Compound, Symmetry, Method, Mean atomic volume [Å³ per atom], expt.
Ni4Al7Se2, "R-3m, no. 166", DFT (r2SCAN), 16.5, -
Zn4Be16Se19, "I-4, no. 82", r²SCAN+rVV10, 17.6, -
monoclinic nickel tungstate, -, hybrid DFT (HSE06), 10.7, volume 10.65 Å³/atom (diffraction)
Sr8Ni11Rh, "P-3m1, no. 164", r²SCAN+rVV10, 25.0, -
La3InSe6, "Cmc2_1, no. 36", r²SCAN+rVV10, 30.0, -
PbBi2O4, "R-3m, no. 166", optB86b-vdW, 19.7, -
Mg2HfO4, I4/mmm, hybrid DFT (HSE06), 11.3, -
NdNiBN, "P4/nmm, no. 129", r²SCAN+rVV10, 12.3, -
Fe4GaSb, P3m1, DFT (r2SCAN), 13.6, -
Cu5AuGa2Al4O12, P2/m, HSEsol, 10.2, -
HgZn37MnPtTe40, Pm, r²SCAN+rVV10, 28.3, -
ScGe, Pnma, DFT (r2SCAN), 19.0, -
Sr7ZnSn8O24, "P-4m2, no. 115", r²SCANh, 12.9, -
Bi2Sb3As3O12, "P-1, no. 2", DFT (r2SCAN), 16.9, -
Ca3C12BrF, "P3m1, no. 156", r²SCAN+rVV10, 12.7, -
Cs3GeO2F3, I4cm, hybrid DFT (HSE06), 23.4, -
CsPt8Si8, "I4_1/a, no. 88", DFT (r2SCAN), 19.1, -
ordered In0.25Al0.75P, "P-43m, no. 215", r²SCANh, 21.6, -
GdMgAlSiN4, "I-4, no. 82", hybrid DFT (HSE06), 11.5, -
EuMg11Si12O36, "Pmm2, no. 25", DFT (r2SCAN), 8.4, -
HgZn3S4, P63mc, r²SCAN+rVV10, 20.8, -
Ba2Ti3O8, "Pmmn, no. 59", DFT (r2SCAN), 12.8, -
NaCaPd8Al2, P4/nmm, DFT (r2SCAN), 15.8, -
Mo2B, P63/mmc, DFT (r2SCAN), 13.0, Mo2B (I4/mcm): volume 12.15 Å³/atom (diffraction)